Calculated properties

When Hf3 N4 Se2 Zr1 (Cm, no. 8) is calculated with DFT-HSE06, the volume is 15.0 Å³/atom.
When Ba3 O1 S2 (P-3m1, no. 164) is calculated with WC, the calculated smallest direct gap is 2.095 eV.
We ran r2SCAN+rVV10+SOC on CaRh2TlSi (I4mm) (at 5 GPa) and found that its volume is 18.2 Å³/atom.
When Ba1 Hf1 Sb2 (R-3m, no. 166) is calculated with DFT-HSE06 (remark: without LO-TO splitting), the top optical phonon is 146 cm-1.
When H (I4/mmm, no. 139) (under 3 GPa pressure) is calculated with HSE06+D3 (remark: without LO-TO splitting), the top optical phonon is 4363 cm-1. In experiments on H2 (P63/mmc) at ambient pressure, the highest zone-centre phonon is 4150 cm⁻¹ (coherent Raman spectroscopy of the Q1(0) vibron).
We ran DFT-r2SCAN on Cd1 Mg1 Se4 Zn2 (I-42m, no. 121) and found that its mean electron mass is 0.15 m_e.
We ran PET-MAD-S 1.6 (machine-learned potential) on Ag1 In1 Zr6 (Pm-3, no. 200) and found that its bulk modulus is 96 GPa.
When Hf2 Nb3 S12 V3 (P1, no. 1) is calculated with HSE03, the shear modulus (Hill average) is 37.53 GPa, the Young's modulus (Hill average) is 91.00 GPa, the highest zone-centre vibration of the computed cell is 433.0 cm⁻¹, the energy of mixing from HfNb3S6 and HfV3S6 in the R-3 structure is 4.074 meV/atom, the Poisson's ratio (Hill average) is 0.212 and the longitudinal speed of sound in a polycrystal is 4.634 km/s.
We ran DFT (LDA) on Hf1 O4 Sn1 (I4₁/a, no. 88) and found that its calculated band gap is 3.06 eV.
We ran vdW-DF2 on CuIn2AsSe2 (I-4m2) and found that its volume is 29.5 Å³/atom.
We ran DFT (LDA) on cubic GaAs (uniaxial strain ε = +1.2% along [111]) and found that its volume is 22.6 Å³/atom. Measurements on unstrained GaAs (F-43m) find a volume of 22.59 Å³/atom (diffraction).
When La2Rh (R-3m) (-1.6% biaxial strain in the (0001) plane) is calculated with PET-MAD-S 1.6 (machine-learned potential), the volume is 31.1 Å³/atom.
When Ca1 Cu1 F6 (R-3, no. 148) (biaxial ε∥ = -1.6%, (0001) plane) is calculated with DFT-HSE06, the energy relative to the unstrained cell is 0.064 meV/atom and the mean in-plane stress, positive in tension is -0.246 GPa.
We ran TM on O8 Pb1 Se2 Tl2 (R-3m, no. 166) and found that its volume is 16.0 Å³/atom.
We ran rev-vdW-DF2 on Se1 Te2 (Cmcm, no. 63) and found that its volume is 31.4 Å³/atom.
When Sb2 Y1 Zr1 (C2/m, no. 12) is calculated with r2SCAN+SOC, the density of states within about 0.4 eV of the Fermi level is 0.475 states/eV per atom.